First-principles data

With r²SCAN, we obtain for TaSiGe (space group P3112) a lattice parameter a of 4.874 Å, a cell length c of 6.650 Å, a ρ of 10.25 g/cm^3 and an average nearest-neighbor distance ⟨dNN⟩ of 2.612 Å.

With rVV10, we obtain for C12H28NiP2Se4 (space group #14) (at 3 GPa) a volume per atom of 9.1 Å³ per atom. Experiment gives C12H28NiP2Se4 (P21/c) at ambient pressure a volume of 10.85 Å³/atom (100 K, diffraction).

Calculations on Lu1 O4 W1 (space group #65) with HSE06 (remark: without LO-TO splitting) yield a highest-frequency Γ mode without LO–TO splitting of 829 cm⁻¹.

With RS-DDH, we obtain for SrPbMo2O8 (space group I-4) a calculated E_gap of 4.99 eV.

With GGA-PBEsol, we obtain for Au1 Sc1 Se2 (space group #156) (remark: without LO-TO splitting) a highest-frequency Γ mode without LO–TO splitting of 245 cm⁻¹.

With PET-OMAD-S (machine-learned potential), we obtain for C4 Nb3 Sc1 Y1 (space group #8) (-1.2% biaxial strain in the (001) plane) a strain-induced change in total energy of 4.994 meV atom⁻¹ and a direction-averaged in-plane stress σip (positive for tension) of -5.125 GPa.

With HSE12, we obtain for Cs1 Gd4 Rb3 Se8 (space group #166) a bulk modulus B0 of 37 GPa.

With HSE06, we obtain for Cd2 Ge1 Se4 (space group #121) a volume per atom of 29.1 Å³ per atom.

Calculations on Co1 Ni1 Si1 (space group #194) with SCAN (remark: doubtful: the average over energy may be far from the value at the Fermi level itself, and can even change the other way) yield a DOS within ~0.2 eV of EF of 0.709 states/eV per atom.

With HSE06+D3, we obtain for GeF4 (space group I-43m) (at 2 GPa) a calculated E_gap of 7.92 eV.

With GGA-PBEsol, we obtain for PdGeSi (space group P4/nmm) a volume per atom of 16.6 Å³ per atom.

Calculations on AlSCl (space group R3m) (+1.6% uniaxial strain along [11-20], other dimensions held) with HSE06+D3 yield an average nearest-neighbor distance ⟨dNN⟩ of 2.152 Å, a d_min(Al–first shell) of 2.077 Å and a longest center-to-vertex distance in the Al coordination polyhedron of 2.312 Å.